How well do first-principles methods describe Co2As2O7 (P-1)?

Volume: calculated: r²SCAN+U 11.85 Å³/atom | lab: 11.81 Å³/atom (295 K, diffraction)